First-principles data

SevenNet-l3i5 (machine-learned potential) run on KLaHf₂O₆ (space group Amm2, no. 38), at p = 4 GPa finished: average volume per atom = 13.8 Å³/atom
PBE+D3(BJ) run on antiperovskite Sr3PbO (space group Pm-3m) finished: average volume per atom = 27.9 Å³/atom; vs observed: volume = 27.32 Å³/atom (diffraction)